{"formula": "Ni2ZrS4", "sg": "Cc", "xc": "the learned potential PET-OMATPES, at its own relaxed structure and not DFT's", "MLIP-relaxed volume [Å³ per atom]": 17.30, "formation energy ΔEf with structures relaxed and evaluated by a machine-learned interatomic potential [eV atom⁻¹]": -0.930, "ΔE_MLIP vs. competing phases (all phases MLIP-relaxed) [meV per atom]": 96}
{"formula": "CuRh(SO4)2", "sg": "C2/m", "xc": "DFT-r2SCAN", "cell volume per atom [Å³ per atom]": 11.5}
{"formula": "F6 Ga1 Mg1 N1 O1", "sg": "Ima2", "xc": "DFT-r2SCAN", "net spin moment [μB/atom]": 0.00}
{"formula": "Pb1 Si3 Tl5", "sg": "I4/mmm", "xc": "DFT-r2SCAN", "E_form [eV atom⁻¹]": 0.27}
{"formula": "γ-Si3N4", "sg": "Fd-3m", "experiment": "bulk modulus 303.4 GPa (cubic spinel (gamma), ceramic, Brillouin scattering)", "xc": "DFT-r2SCAN", "bulk modulus K [GPa]": 322}
{"formula": "TaCoSi2", "sg": "P4/nmm", "xc": "DFT-r2SCAN", "E_form [eV atom⁻¹]": -0.39}
{"formula": "Au1 Ga1 Se2", "sg": "C2", "xc": "DFT-r2SCAN", "E_form [eV atom⁻¹]": -0.40}
{"formula": "SrScRhS4", "sg": "P-1", "xc": "DFT-r2SCAN", "E_form [eV atom⁻¹]": -1.70}
{"formula": "Ca1 Mo3 P1", "sg": "P-6m2", "xc": "DFT-r2SCAN", "cell volume per atom [Å³ per atom]": 18.6}
{"formula": "BaCrMoTe4", "sg": "P-1", "xc": "DFT-r2SCAN", "remark": "the magnetic order is undecided", "net spin moment [μB/atom]": 0.51}
{"formula": "As2 K2 Ni1", "sg": "Cmcm", "case": "(010) surface plane, non-spin-polarized", "xc": "r2SCAN+rVV10", "surface energy σ [J/m^2]": 0.35}
{"formula": "Ca1 O12 Pt1 W3", "sg": "R-3", "case": "start: HSE06", "xc": "derived from G0W0 from HSE06", "Eg(G0W0) − Eg(HSE06) [eV]": 1.24}
{"formula": "delafossite silver nickelate", "sg": "R-3m", "experiment": "AgNiO2 (2H delafossite, charge-ordered tripled cell, P6322): ordered moment 1.552 μB (for Ni, 4 K, neutron powder diffraction)", "xc": "DFT-r2SCAN", "remark": "the magnetic order is undecided", "maximum magnetic moment on an individual atom [Bohr magnetons]": 0.98, "saturation magnetization [T]": 0.26, "absolute value of the spin polarization at EF [%]": 100, "energy advantage of parallel spin alignment over the best alternative arrangement [meV per magnetic atom]": 1}
{"formula": "Cu2 Mo1 O5", "sg": "C2/c", "xc": "DFT-r2SCAN", "bulk modulus K [GPa]": 85}
{"formula": "Cu3RuO5", "sg": "P-1", "xc": "DFT-r2SCAN", "remark": "the magnetic order is undecided", "net spin moment [μB/atom]": 0.00}
{"formula": "Hf1 Rh2 Sn2", "sg": "Pmmn", "xc": "r2SCAN+DMFT at 600 K with a fixed double counting, paramagnetic", "DMFT-calculated electronic gap of the paramagnet [eV]": 0.0, "DMFT mass enhancement": 1.08, "Sommerfeld coefficient γ per formula unit from DMFT [mJ/(mol K²)]": 5.0, "largest equal-time local moment ⟨m_z²⟩^(1/2) from dynamical mean-field theory (DMFT) [Bohr magnetons]": 1.16, "largest dynamically screened local magnetic moment along a single axis in the paramagnetic phase (DMFT) [Bohr magnetons]": 0.09}